{"compound": "Pb₃Ge₃WO₁₂", "space_group": "R3", "system": "-2% biaxial strain in the (0001) plane", "method": "GGA-PBEsol", "remark": "doubtful", "me* [m_0]": 2.37}
{"compound": "MgSnN₂", "space_group": "P3m1", "system": "on the lattice of MgGeN2", "method": "GGA-PBE", "remark": "doubtful: the gap is so narrow that the bands may be inverted", "me* [m_0]": 0.09}
{"compound": "NaYbTe₂", "space_group": "R3̄m", "method": "GGA-PBEsol", "me* [m_0]": 0.41}
{"compound": "ordered Ga₁.₅Al₀.₅O₃", "space_group": "Cm", "method": "GGA-PBE", "me* [m_0]": 0.26}
{"compound": "wurtzite ZnS", "space_group": "P6₃mc", "method": "PBEsol+D3", "me* [m_0]": 0.18, "observed": "electron mass = 0.28 m_e (experimental value quoted from Madelung's 1992 compilation)"}
{"compound": "YScInN₃", "space_group": "Cm", "method": "GGA-PBEsol", "me* [m_0]": 0.31}
{"compound": "Pb₂SnTiO₆", "space_group": "Imm2", "method": "LAK", "me* [m_0]": 1.44}
{"compound": "CdZnS2", "space_group": "P3m1", "system": "+3% biaxial strain in the (10-10) plane", "method": "GGA-PBEsol", "me* [m_0]": 0.13}
{"compound": "Pb₂ZrTiO₆", "space_group": "P4/mmm", "system": "at 9 GPa", "method": "mBJ", "remark": "doubtful", "me* [m_0]": 0.99}
{"compound": "BaCdF₄", "space_group": "P4/mmm", "method": "GGA-PBE", "me* [m_0]": 0.51}
{"compound": "Ba₃ZrTi₂O₉", "space_group": "Cmmm", "system": "-1.6% uniaxial strain along [100]", "method": "PW91", "remark": "doubtful: the result may have an error that comes from the set-up or the analysis", "me* [m_0]": 0.62}
{"compound": "y-Y₂Si₂O₇", "system": "-1% uniaxial strain along [100]", "method": "GGA-PBE", "me* [m_0]": 0.49}
{"compound": "BaSrZr₂O₆", "space_group": "P4/mmm", "system": "+2.25% shear strain between [100] and [001]", "method": "GGA-PBE", "me* [m_0]": 0.48}
{"compound": "alpha-WO₃", "space_group": "P4/nmm", "method": "GLLB-SC", "remark": "doubtful", "me* [m_0]": 0.37, "observed": "WO3 (P21/c): electron mass = 0.9 m_e (298 K, approximate value)"}
{"compound": "Ba₃Al₂TiO₈", "space_group": "Cm", "method": "WC", "remark": "doubtful", "me* [m_0]": 3.66}
{"compound": "ZrSSe", "system": "sheet, +3% biaxial strain in its plane", "method": "DFT-LDA", "me* [m_0]": 0.50}
{"compound": "ordered Li₃P₀.₅As₀.₅", "space_group": "P6̄m2", "method": "GGA-PBE", "me* [m_0]": 0.29}
{"compound": "GeSb2S2Te2", "space_group": "R3m", "system": "+2% biaxial strain in the (0001) plane", "method": "DFT-LDA", "me* [m_0]": 0.15}
{"compound": "InGaAl₄N₆", "space_group": "P3m1", "system": "-0.75% biaxial strain in the (0001) plane", "method": "GGA-PBE", "me* [m_0]": 0.32}
{"compound": "Li₂Cu₂NCl", "space_group": "Immm", "system": "+1.5% biaxial strain in the (010) plane, other dimensions held", "method": "r²SCAN", "remark": "doubtful", "me* [m_0]": 0.70}
{"compound": "alpha-quartz SiO₂", "system": "-1.2% biaxial strain in the (0001) plane", "method": "GGA-PBE", "me* [m_0]": 0.49, "observed": "SiO2 (amorphous): electron mass = 0.5 m_e (film, tunnelling effective mass, thermally grown thin oxide, Fowler-Nordheim tunnelling)"}
{"compound": "Zn₃InScO₆", "space_group": "R3m", "system": "on the lattice of Zn3InGaO6", "method": "GGA-PBEsol", "me* [m_0]": 0.26}
{"compound": "GaAlP2", "space_group": "Pmc21", "system": "+2.4% uniaxial strain along [001], other dimensions held", "method": "PBE+D3(BJ)", "me* [m_0]": 0.28}
{"compound": "Ga2TeSe", "space_group": "R3m", "method": "rSCAN", "me* [m_0]": 0.14}